Calculations on dysprosium aluminate perovskite with DFT-HSE06 (remark: 4f levels left out) yield a theoretical minimum vertical gap between the valence and conduction bands of 7.45 eV and a theoretical SOC-corrected band gap of 7.39 eV.
With DFT-r2SCAN, we obtain for BaBi2Nb2O9 (Cmc21) a density of 7.31 g/cc, a decomposition energy ΔEd (compound minus competing phases) of 0 meV/atom and a cohesive energy of the solid of 5.67 eV/atom.
With DFT-HSE06, we obtain for La2Hf2O7 (P21) an atomic volume of 14.3 Å³/atom.
Experimentally, V2O3 (Ia-3) has an ordered moment of 0.71 μB (cubic bixbyite, for V, 4 K, neutron powder diffraction). With DFT-HSE06, we obtain for bixbyite-type vanadium sesquioxide a maximum local moment m_max of 1.54 Bohr magnetons, a saturation magnetization of 0.00 T and a magnetic energy difference ΔE = E_other − EFM (lowest-energy other order) of -12 meV per magnetic atom.
With the study of a defect (r2SCAN+rVV10, against HSE06's band edges), we obtain for the point defect Na_i in Ta2W2O11 (R-3m) a defect formation energy for a midgap Fermi level, minimized over the allowed atomic chemical potentials of -1.22 eV, a midgap interstitial formation energy E_form relative to the elemental phase of -3.90 eV and a defect formation energy E_f (most stable site, EF at mid-gap, growth conditions favoring the defect) of -1.22 eV.
With DFT-r2SCAN, we obtain for Hf3N2 (C2/m) a density of 13.49 g/cc, a decomposition energy ΔEd (compound minus competing phases) of 81 meV/atom, a cohesive energy of the solid of 7.26 eV/atom and a DOS at EF of 0.43 per eV per atom.
As measured, InSe (P-6m2) has a band gap of 1.31 eV (4 K, near-band-edge photoluminescence peak). With DFT-HSE06, we obtain for ε-InSe (P-6m2) a theoretical electronic band gap of 1.15 eV.
Calculations on MnIr3 (P63/mmc) with DFT-r2SCAN yield a maximum local moment m_max of 3.32 Bohr magnetons, a saturation magnetization of 0.00 T, an abs(P(EF)) of 0.00 % and a magnetic energy difference ΔE = E_other − EFM (lowest-energy other order) of -98 meV per magnetic atom.
With DFT-HSE06, we obtain for MoO(SO4) (P-1) an E_form of -1.54 eV/atom.
With r2SCAN+U+rVV10, we obtain for Sr2MnCl6 (P21/c) an equilibrium crystal shape (ECS) elongation of 1.06, a degree of flatness of the equilibrium particle shape of 1.216, a percentage area of the main crystallographic form in the equilibrium habit of 20 %, a weighted surface energy of the Wulff shape of 0.38 J/m2, an energy of formation for a particle 5 nanometres in size of -2.370 eV/atom and a sphericity of the Wulff shape of 0.92.
With an optimally tuned hybrid (PBE-based, with a spin-orbit correction), we obtain for zircon-type yttrium orthovanadate a theoretical smallest vertical gap minus fundamental gap at the optimally tuned hybrid level of 0.00 eV.
Calculations on a (111)-oriented surface of Nb2Pt (P42/mnm) with DFT-r2SCAN yield a specific surface energy of 2.63 J/m2.
Calculations on interstitial Be in SrHfO3 (Pnma) with DFT-r2SCAN (remark: may include the filling of a band) yield a binding energy of a single interstitial Be atom of -4.66 eV.
With DFT-r2SCAN, we obtain for a (201)-oriented surface of CeB4 (cerium tetraboride) (P4/mbm) a specific surface energy of 2.12 J/m2.
Calculations on celsian (barium aluminosilicate) with DFT-r2SCAN yield a self-trapping energy of the electron polaron of 0.21 eV and an energy of the self-trapped electron level below the conduction band edge of 1.36 eV.
With DFT-r2SCAN, we obtain for Ta3MnRu4 (Pmmm) a density of 13.59 g/cc and a cohesive energy of the solid of 6.96 eV/atom.
With DFT-r2SCAN, we obtain for Sm2HgO4 (C2/m) an atomic volume of 16.0 Å³/atom.
Calculations on Ti6AlC4 (Pmma) with DFT-r2SCAN yield a modulus of elasticity in shear of 137 GPa and a Young modulus of 328 GPa.
With DFT-r2SCAN, we obtain for CoNi7 (Fm-3m) a modulus of elasticity in shear of 109 GPa and a Young modulus of 280 GPa.
With DFT-HSE06, we obtain for Ni16InTi7O32 (P-43m) (remark: the magnetic order is undecided) a maximum local moment m_max of 1.70 Bohr magnetons, a saturation magnetization of 0.30 T and a magnetic energy difference ΔE = E_other − EFM (lowest-energy other order) of -4 meV per magnetic atom.
Calculations on a (11-20)-oriented surface of CuPt-ordered Ga0.5Al0.5As (R3m) with RPBE yield a DFT (RPBE) adsorption energy for O* of 0.28 eV, a *CO adsorption energy ΔE from RPBE of -0.37 eV and a RPBE-calculated ΔE_ads(O) − ΔE_ads(CO) of 0.64 eV.
With DFT-r2SCAN, we obtain for the (100) surface of RuRh (Pmma) a specific surface energy of 2.52 J/m2.
With r2SCAN+rVV10, we obtain for Sc6Sb5Se (C2/m) a density of 5.45 g/cc, a decomposition energy ΔEd (compound minus competing phases) of 2 meV/atom, a cohesive energy of the solid of 4.75 eV/atom and a DOS at EF of 0.23 per eV per atom.
Calculations on C2F6 (hexafluoroethane) (C2/m) with r2SCAN+rVV10 yield a compression modulus of 12 GPa.
Calculations on Sr8V6O19 (C2/m) with DFT-r2SCAN yield an E_form of -2.99 eV/atom.
With RPBE, we obtain for a (211)-oriented surface of HgSnAs2 (I-42d) a specific surface energy of 0.24 J/m2.
With DFT-r2SCAN, we obtain for Ba24Nb15O60(SO4) (R3m) a theoretical electronic band gap of 0.00 eV.
With r2SCAN+rVV10, we obtain for Pt2BiSb (P-6m2) a compression modulus of 134 GPa.
Calculations on TlBiS2 (thallium bismuth sulfide) (R-3m) with DFT-HSE06 yield an E_form of -0.42 eV/atom.
Calculations on Ba3Hf2O7 (I4/mmm) with DFT-r2SCAN yield an E_form of -3.52 eV/atom.
Calculations on Li16Tl15CuZn16S32 (P1) with r2SCANh yield an atomic volume of 21.0 Å³/atom.
As measured, Na2SO3 (P-3) has a density of 2.63 g/cm³ (288 to 298 K) and a cohesive energy of 2364 kJ/mol, or 4.0835 eV per atom (enthalpy of atomisation at 298.15 K). With DFT-r2SCAN, we obtain for Na2SO3 (sodium sulfite) (P-3) (no spin) a density of 2.69 g/cc and a cohesive energy of the solid of 4.08 eV/atom.